DFT results

Q: What does WC give for Mg₂Sr₄Sb₃As (space group Cm, No. 8)?
A: The volume per atom is 32.1 Å³/atom.

Q: What does DFT-r2SCAN give for RuB (ruthenium monoboride) (space group Immm, No. 71)?
A: The volume per atom is 10.3 Å³/atom.

Q: What does MS-B86bl give for WNbSi2 (space group P4mm)?
A: The volume per atom is 14.7 Å³/atom.

Q: What does DFT-r2SCAN give for Na₆OTe₂ (space group P3̄m1, No. 164)?
A: The volume per atom is 23.2 Å³/atom.

Q: What does DFT-r2SCAN give for Ga₄InPAs₄ (space group R3m, No. 160) (biaxially strained by +1.5% in the (0001) plane)?
A: The volume per atom is 23.9 Å³/atom.

Task: estimate the SCAN+rVV10 result for Bi₂Mg₂O₇ (space group C2/m, No. 12).
Answer: volume per atom 14.5 Å³/atom

Q: What does r2SCAN+SOC give for A15 niobium-germanium (space group Pm3̄n, No. 223) (-0.75% uniaxial deformation along [110])?
A: The volume per atom is 17.0 Å³/atom.
In the lab, unstrained Nb3Ge (Pm-3n) shows a volume of 17.25 Å³/atom (diffraction).

Q: What does vdW-DF3-opt1 give for Rb₄SeTe (space group R3̄m, No. 166) (biaxially strained by -3.6% in the (112̄0) plane)?
A: The volume per atom is 43.7 Å³/atom.

Q: What does r2SCAN+D3(BJ)-ATM give for Au₈OF₆ (space group R3̄, No. 148)?
A: The volume per atom is 15.4 Å³/atom.

Task: estimate the r2SCAN+rVV10 result for Al₃NiCu₂Ti₂Hf (space group Amm2, No. 38).
Answer: volume per atom 14.8 Å³/atom

Task: estimate the OFR2 result for Ta4Mo (space group R-3m) (+1.5% uniaxial strain along [11-20]).
Answer: volume per atom 17.3 Å³/atom

Q: What does BEEF-vdW give for AlGaB₃N₅ (space group R3m, No. 160) (5 GPa)?
A: The volume per atom is 7.9 Å³/atom.

Task: estimate the MS-B86bl result for ZnHg₂MgTe₄ (space group P4̄m2, No. 115).
Answer: volume per atom 33.5 Å³/atom

Q: What does PET-OMat-S (machine-learned potential) give for Fe2SnGe (space group P4/mmm)?
A: The volume per atom is 13.8 Å³/atom.

Q: What does DFT-PBEsol give for Zn₂CdS₃ (space group P6₃mc, No. 186)?
A: The volume per atom is 20.9 Å³/atom.

Q: What does DFT-PBEsol give for Al₂PSb (space group R3m, No. 160) (biaxially strained by -1.5% in the (101̄0) plane)?
A: The volume per atom is 24.1 Å³/atom.